fcc copper was studied in PBE, where its elastic constant C44 equals 79.83 GPa. In experiments on it, the C44 is 75.3 GPa (fcc, single crystal, 298 K).
Within EAM (force field), CoNi2Al (space group R-3m) (remark: doubtful: it relaxed to a cell whose proportions differ from the given one's by over 8%) is found to have an elastic constant C44 of 30.60 GPa, a Poisson's ratio (Hill average) of 0.331, a longitudinal speed of sound in a polycrystal of 4.890 km/s, a transverse speed of sound in a polycrystal of 2.459 km/s and an elastic Debye temperature of 357.4 K.
LuIn2Al (space group P4/mmm) was studied in PBEsol, where its elastic constant C44 equals 38.10 GPa, its Poisson's ratio (Hill average) equals 0.273, its longitudinal speed of sound in a polycrystal equals 3.772 km/s, its transverse speed of sound in a polycrystal equals 2.107 km/s and its elastic Debye temperature equals 251.4 K.
InGaBi2 (space group P3m1) was studied in PET-OMAD-S (machine-learned potential), where its elastic constant C44 equals 12.75 GPa.
Li2Ni2CS (space group P4mm) was studied in MACE-MPA-0 (machine-learned potential), where its elastic constant C44 equals 8.48 GPa and its Poisson's ratio (Hill average) equals 0.326.
Nb2Cr2CN (space group P4mm) was studied in PET-OMat-S (machine-learned potential), where its elastic constant C44 equals 109.5 GPa, its Poisson's ratio (Hill average) equals 0.272, its longitudinal speed of sound in a polycrystal equals 7.578 km/s, its transverse speed of sound in a polycrystal equals 4.243 km/s and its elastic Debye temperature equals 621.5 K.
AuCu3-type LuGa3 was studied in rev-vdW-DF2, where its elastic constant C44 equals 39.43 GPa, its Poisson's ratio (Hill average) equals 0.266, its longitudinal speed of sound in a polycrystal equals 3.724 km/s, its transverse speed of sound in a polycrystal equals 2.103 km/s and its elastic Debye temperature equals 264.1 K. Experimentally, it has a Debye temperature of 232 K (cubic AuCu3-type, single crystal, calorimetric, specific heat).
Within GFN1-xTB (tight binding), In3PAs2 (space group P3m1) is found to have an elastic constant C44 of 14.04 GPa, a Poisson's ratio (Hill average) of 0.367, a Vickers hardness (empirical estimate) of 2.523 GPa, a longitudinal speed of sound in a polycrystal of 3.884 km/s, a transverse speed of sound in a polycrystal of 1.778 km/s and an elastic Debye temperature of 197.6 K.
Within MACE-MPA-0 (machine-learned potential), NbTa2C3 (space group P-3m1) is found to have an elastic constant C44 of 233.0 GPa, a Poisson's ratio (Hill average) of 0.265, a longitudinal speed of sound in a polycrystal of 7.280 km/s, a transverse speed of sound in a polycrystal of 4.114 km/s and an elastic Debye temperature of 607.6 K.
Within SevenNet-0 (machine-learned potential), RbZn2BO3Cl2 (space group R32) is found to have an elastic constant C44 of 5.10 GPa, a Poisson's ratio (Hill average) of 0.313, a longitudinal speed of sound in a polycrystal of 3.685 km/s, a transverse speed of sound in a polycrystal of 1.923 km/s and an elastic Debye temperature of 226.8 K.
body-centered cubic elemental tantalum was studied in PBE, where its elastic constant C44 equals 78.88 GPa. In the lab, it shows a C44 of 82.6 GPa (single crystal).
Within SevenNet-l3i5 (machine-learned potential), TaWAl10 (space group P312) is found to have an elastic constant C44 of 44.81 GPa, a Poisson's ratio (Hill average) of 0.359, a longitudinal speed of sound in a polycrystal of 5.643 km/s, a transverse speed of sound in a polycrystal of 2.644 km/s and an elastic Debye temperature of 353.8 K.
Within SevenNet-l3i5 (machine-learned potential), scandium orthoaluminate (ScAlO3) (space group R32) is found to have an elastic constant C44 of 90.81 GPa.
LiMgPtSn (space group F-43m) was studied in PBEsol, where its elastic constant C44 equals 76.30 GPa, its Poisson's ratio (Hill average) equals 0.298, its longitudinal speed of sound in a polycrystal equals 4.273 km/s, its transverse speed of sound in a polycrystal equals 2.293 km/s and its elastic Debye temperature equals 299.4 K.
Within EAM (force field), PtAu (space group R-3m) is found to have an elastic constant C44 of 43.33 GPa.
Within PET-OMAD-S (machine-learned potential), Li4WO4 (space group I4/m) is found to have an elastic constant C44 of 67.81 GPa, a Poisson's ratio (Hill average) of 0.188, a longitudinal speed of sound in a polycrystal of 6.248 km/s, a transverse speed of sound in a polycrystal of 3.873 km/s and an elastic Debye temperature of 589.2 K.
Ti2NP (space group R-3m) was studied in PET-OMat-S (machine-learned potential), where its elastic constant C44 equals 132.7 GPa, its Poisson's ratio (Hill average) equals 0.271, its longitudinal speed of sound in a polycrystal equals 8.373 km/s, its transverse speed of sound in a polycrystal equals 4.693 km/s and its elastic Debye temperature equals 670.9 K.
HfWN2 (space group P-6m2) was studied in PET-OMAD-S (machine-learned potential), where its elastic constant C44 equals 154.2 GPa, its Poisson's ratio (Hill average) equals 0.300, its longitudinal speed of sound in a polycrystal equals 5.547 km/s, its transverse speed of sound in a polycrystal equals 2.963 km/s and its elastic Debye temperature equals 448.6 K.
Ge2SSe (space group P4/mmm) was studied in PBE, where its elastic constant C44 equals 31.94 GPa, its Poisson's ratio (Hill average) equals 0.198, its longitudinal speed of sound in a polycrystal equals 4.964 km/s, its transverse speed of sound in a polycrystal equals 3.047 km/s and its elastic Debye temperature equals 360.4 K.
CuGaO2 (space group R3m) was studied in SevenNet-l3i5 (machine-learned potential), where its elastic constant C44 equals 14.91 GPa, its Poisson's ratio (Hill average) equals 0.413, its longitudinal speed of sound in a polycrystal equals 4.762 km/s, its transverse speed of sound in a polycrystal equals 1.832 km/s and its elastic Debye temperature equals 267.3 K.
CdGeNAs (space group P3m1) was studied in PET-OMat-S (machine-learned potential), where its elastic constant C44 equals 18.37 GPa, its Poisson's ratio (Hill average) equals 0.303, its longitudinal speed of sound in a polycrystal equals 4.329 km/s, its transverse speed of sound in a polycrystal equals 2.301 km/s and its elastic Debye temperature equals 281.2 K.
ScAlN2 (space group P4/mmm) (in the ScGaN2 lattice) was studied in PET-OMAD-S (machine-learned potential), where its elastic constant C44 equals 180.2 GPa.
Within PET-OMat-S (machine-learned potential), Sn2CGe (space group P-4m2) is found to have an elastic constant C44 of 41.35 GPa, a Poisson's ratio (Hill average) of 0.296, a Vickers hardness (empirical estimate) of 4.675 GPa, a longitudinal speed of sound in a polycrystal of 4.255 km/s, a transverse speed of sound in a polycrystal of 2.290 km/s and an elastic Debye temperature of 269.0 K.
Within MACE-MPA-0 (machine-learned potential), Ni3Cu3Sb2 (space group P-4m2) is found to have an elastic constant C44 of 46.33 GPa.
Within EAM (force field), Fe4Co3Ni (space group P4/mmm) is found to have an elastic constant C44 of 122.7 GPa.
Within PET-OMAD-S (machine-learned potential), Na2Mg5Sn3 (space group I4/mmm) is found to have an elastic constant C44 of 10.77 GPa.
beta-tritin tetranitride was studied in PBEsol, where its elastic constant C44 equals 33.39 GPa, its Poisson's ratio (Hill average) equals 0.371, its Vickers hardness (empirical estimate) equals 4.854 GPa, its longitudinal speed of sound in a polycrystal equals 5.151 km/s, its transverse speed of sound in a polycrystal equals 2.334 km/s and its elastic Debye temperature equals 307.3 K. Measurements on Sn3N4 (Fd-3m) find a Vickers hardness of 11 GPa (load 1 N).
Within PET-OMat-S (machine-learned potential), Ru4Co (space group P-3m1) is found to have an elastic constant C44 of 134.2 GPa, a Poisson's ratio (Hill average) of 0.255, a longitudinal speed of sound in a polycrystal of 6.400 km/s, a transverse speed of sound in a polycrystal of 3.672 km/s and an elastic Debye temperature of 512.6 K.
Within PBE, beta′-AgZn (space group Pm-3m) is found to have an elastic constant C44 of 54.65 GPa and a Poisson's ratio (Hill average) of 0.386. In experiments on it, the C44 is 54.8 GPa (ultrasonic pulse-echo data of Matsuo 1980).
Ta2VN3 (space group P-6) was studied in MACE-MPA-0 (machine-learned potential), where its elastic constant C44 equals 76.50 GPa.
Within MACE-MPA-0 (machine-learned potential), GeSi11 (space group P3m1) is found to have an elastic constant C44 of 42.01 GPa.
Al3As2Sb (space group I-4m2) (in the Ga3As2Sb lattice) was studied in PET-MAD-S 1.6 (machine-learned potential), where its elastic constant C44 equals 46.72 GPa, its Poisson's ratio (Hill average) equals 0.268, its longitudinal speed of sound in a polycrystal equals 5.296 km/s, its transverse speed of sound in a polycrystal equals 2.983 km/s and its elastic Debye temperature equals 338.9 K.